DFT results

SnSr4N4 (P-1, no. 2) by HSE06 → calculated least direct gap 1.76 eV
Bi2Te2Se (R-3m, no. 166) by Boltzmann equation in r²SCAN+rVV10 (remark: relaxed again to a volume 8% larger than its try's) → share of the lattice thermal conductivity that is tunnelling between modes at 300 K by the Boltzmann equation in r2SCAN 6.00 %, ratio of the best direction's lattice thermal conductivity to the worst's at 300 K by the Boltzmann equation in r2SCAN 3.41, lattice thermal conductivity in its worst direction at 300 K by the Boltzmann equation in r2SCAN 0.72 W/(m K), mean width of the phonons, as a share of their frequency, at 300 K by the Boltzmann equation in r2SCAN 3.10 %, mean lattice thermal conductivity at 300 K by the Boltzmann equation in r2SCAN 1.87 W/(m K) [measured: thermal conductivity = 0.013 W/(cm K) (300 K, lattice part, n-type)]
CrCa5N5 (C2/m, no. 12) by HSE06 → calculated least direct gap 0.78 eV
SnZrTe4 (Cmc21, no. 36) by r²SCAN+rVV10 → free path beyond which half of the heat is carried at 300 K by the Boltzmann equation in r2SCAN 45.8 nm, share of the heat-carrying phonons' scattering that is by four-phonon collisions at 300 K by the Boltzmann equation in r2SCAN 5.4 %
Al2GaN3 (Cm, no. 8), temperature: 300, mass of: Ga, mass: 27.0 by Boltzmann equation in r²SCAN, with Ga's mass set to 27 → share of the lattice thermal conductivity that is tunnelling between modes at 300 K by the Boltzmann equation in r2SCAN, with one element's mass changed 0.00 %, share of the heat-carrying phonons' scattering that is by four-phonon collisions at 300 K by the Boltzmann equation in r2SCAN, with one element's mass changed 2.0 %, free path beyond which half of the heat is carried at 300 K by the Boltzmann equation in r2SCAN, with one element's mass changed 455.2 nm, lattice thermal conductivity along a at 300 K by the Boltzmann equation in r2SCAN, with one element's mass changed 233.32 W/(m K), lattice thermal conductivity along b at 300 K by the Boltzmann equation in r2SCAN, with one element's mass changed 265.82 W/(m K), lattice thermal conductivity along c at 300 K by the Boltzmann equation in r2SCAN, with one element's mass changed 239.47 W/(m K)
VCu3S4(111) surface (P-43m, no. 215) by r²SCAN (remark: may be polar) → surface energy 0.68 J/m2
Zr4BN3 (R-3m, no. 166), spin-orbit: if heavy by r²SCAN → phonon-limited resistivity at 300 K along the best direction in r2SCAN, with any correction for spin-orbit coupling 30.97 μΩ cm, ratio of the highest to the lowest resistivity by direction in r2SCAN, with any correction for spin-orbit coupling 1.20, phonon-limited resistivity at 77 K by Ziman's formula in r2SCAN, with any correction for spin-orbit coupling 3.38 μΩ cm, rise of the phonon-limited resistivity with temperature at 300 K in r2SCAN, with any correction for spin-orbit coupling 0.420 % per K, Drude lifetime of the electrons at 300 K in r2SCAN, with any correction for spin-orbit coupling 6.1 fs, plasma energy in r2SCAN, with any correction for spin-orbit coupling 4.94 eV
cristobalite-type BAsO4 (I-4) by r²SCAN → volume 11.4 Å³/atom [measured: volume = 11.26 Å³/atom (diffraction)]